First-principles data

HSE predicts that NdCu3S3 (space group R-3) (remark: 4f moments left out) has a net spin moment of 0.00 μB per atom. DD-RSH-CAM with spin-orbit coupling predicts that Mg3SeS2 (space group P-3m1) has a computed E_g^dir − E_g (DD-RSH-CAM) of 0.87 eV. r²SCAN gives TbCo4Ga (space group Cmmm) a mass density of 8.87 g/cc, an energy above the lowest-energy combination of other phases of 12 meV per atom and a density of states at the Fermi level of 0.51 per eV per atom. r2SCAN+rVV10 gives the (1 1 1) face of La2Pd2O7 (space group Fd-3m) (remark: may be polar) a surface energy of 1.38 J/m². r²SCAN predicts that CuNbO3 (space group C2/m) has a max. principal κ_L (300 K, BTE, r2SCAN) of 2.49 W/mK and a bulk-normalised phonon thermal conductivity κ_ph/κ_ph,bulk at grain size d = 50 nm and T = 300 K (r2SCAN) of 80 %. r2SCAN+rVV10 gives the (0 0 1) face of La2BiN (space group P4/nmm) a work function Φ of 3.61 eV. r²SCAN predicts that Dy3Al4 (space group Immm) has a principal plasma energy ratio ħω_p,mid/ħω_p,max of 0.67, a solar absorption efficiency of a flat surface of 46 %, a visible light transmittance of a film 200 nm thick of 0.00 %, a plasmonic quality factor −ε_1/ε_2 at 555 nm of 0.00, a R(555 nm) of 48 % and a reflectivity difference ΔR between polarisations at λ = 555 nm of 8 points. r²SCAN gives Al4Sb3As (space group P-43m) an EPC constant λ at a p-type doping level of 0.1 holes/atom (r2SCAN) of 0.44, an ω_log (r2SCAN, 0.1 holes/atom) of 14.0 meV, a r2SCAN-based critical temperature for superconductivity in anisotropic theory under p-type doping of 0.1 holes per atom of 0.8 K and a superconducting T_c at 0.1 holes/atom (r2SCAN) of 0.8 K. RPBE against the same mixture relaxed again predicts that TiSn2O4 (space group P4_2/mbc) (compare: mixture) has an E_RPBE(compound) − E_RPBE(competing-phase mixture) of -37 meV per atom. r²SCAN gives Tb2PtCu (space group P2_1/m) a mass density of 10.96 g/cc, an energy above the lowest-energy combination of other phases of -21 meV per atom and a density of states at the Fermi level of 0.58 per eV per atom. r²SCAN predicts that Y2Ni2Al (space group Immm) has a volume per atom of 18.7 Å3/atom. ensemble Monte Carlo (on r2SCAN's valleys corrected by HSE06, with an input set by hand) predicts that BaYCuSe3 (space group Cmcm) (bands: hse06, direction: fastest, kelvin: 300, field: 100, length: 50, deformation: 3) (remark: with an input chosen by hand) has an electron v_avg from x = 0 to 50 nm under an applied field of 100 kV/cm of 0.51 10⁷ cm/s and a longitudinal electron mobility (∥ E, Monte Carlo) of 61 cm²/(V s). r²SCAN predicts that Ca3Sn2O7 (space group Cmc2_1) has a ΔE_f of -2.61 eV atom⁻¹. r²SCAN gives the (0 0 1) face of ThGe2 (space group Cmcm) a surface energy of 1.00 J/m². r²SCAN predicts that the (1 0 1) face of BaCaSn (space group Pnma) has a VBM depth below vacuum of 2.56 eV. r2SCAN+U predicts that PaVO5 (space group C2/c) has a volume per atom of 17.1 Å3/atom. r2SCAN, of the electrons alone, at long wavelengths gives BaGeS3 (space group P2_1/c) a refractive index of 2.187 and a Δn of 0.172. evGW0 from r2SCAN gives Al5As3S3 (space group Cm) a minimum vertical QP gap in eigenvalue-only self-consistent GW with fixed W (evGW0) of 3.05 eV. r²SCAN predicts that BaH(OH) (space group Pnma) has a volume per atom of 14.0 Å3/atom. PBEsol with the coupling to phonons predicts that Ba3Sn5 (space group Cmcm) has a γ of 14.66 mJ/(mol K²). r²SCAN gives ZnGa2O4 spinel a max. principal κ_L (300 K, BTE, r2SCAN) of 23.68 W/mK. When K2B4O7 (P-1) is measured, the volume is 11.92 Å³/atom (diffraction). PBE0 gives K2B4O7 (space group P-1) a volume per atom of 12.1 Å3/atom. r²SCAN gives the (101) surface of Fe8Zn (space group I4/mmm) a work function Φ of 4.03 eV. r2SCAN+rVV10 gives Tl2GeTe5 (space group P4/mbm) a net spin moment of 0.00 μB per atom. HSE06 with independent particles gives Na2CrO4 (space group Cmcm) a constringence from HSE06 hybrid-functional bands of 18.9, an ion-clamped IPA dielectric constant computed on HSE06 bands of 3.46 and an optical absorption coefficient at 193 nm (HSE06 bands) of 53.14 per μm. r2SCAN+rVV10 predicts that CdSn2As2 (space group I4_1/amd) has a ΔE_f of -0.09 eV atom⁻¹. As measured, Ga2S3 (Cc) has a highest zone-centre phonon of 407 cm⁻¹ (powder, Raman scattering). a learned potential, harmonic, on a structure that the potential relaxed and DFT didn't gives α′-Ga2S3 (space group Cc) a lowest Γ-point optical phonon frequency from a machine-learned potential (negative if imaginary) of 75 1/cm, a ML-potential frequency of the top Gamma-point phonon excluding the LO shift of 412 1/cm, a lowest phonon frequency at cell-doubling wavevectors from a machine-learning potential (negative if imaginary) of 54 1/cm, a MLIP minimum phonon frequency ω_min (negative if imaginary, otherwise 0) of 0 1/cm, a maximum phonon frequency (machine-learning potential) of 449 1/cm and an average phonon frequency from a machine-learning interatomic potential of 236 1/cm. r²SCAN gives NdFe5Ga7 (space group Imm2) (remark: 4f moments left out) a maximum magnetic moment on an individual atom of 2.76 μ_B, a magnetization of 0.72 T, a magnitude of the spin polarization at the Fermi level of 37 % and an energy advantage of parallel spin alignment over the best alternative arrangement of 24 meV per magnetic atom. r2SCAN+rVV10 gives the (1 1 -1) face of Cd2Zn2TeS3 (space group C2) a surface energy of 0.53 J/m². HSEsol predicts that ordered ZnTe0.25S0.75 (space group Pmn2_1) has a ΔE_f of -0.84 eV atom⁻¹. r²SCAN gives Pt5HgP (space group P4/mmm) a hyperbolic bandwidth of 0.00 eV, a chroma in the L*a*b* color space of 6, a L* of 83, an a* of -3, a b* component in CIE L*a*b* color space of 5 and a smallest principal plasma frequency ħω_p of 4.02 eV. r²SCAN predicts that antiperovskite Sc3InN (space group Pm-3m) has a r2SCAN plasma frequency of 2.97 eV, a line resistivity at 8 nm linewidth and 300 K (square cross-section, r2SCAN) of 49.1 uOhm cm, a phonon-limited resistivity at 77 K from the Ziman formula (r2SCAN) of 1.60 uOhm cm, a Drude momentum relaxation time at T = 300 K calculated with r²SCAN of 25.9 fs, a phonon-limited temperature coefficient of resistivity α (300 K) of 0.423 % per K and a resistivity anisotropy ρ_max/ρ_min (r2SCAN) of 1.00.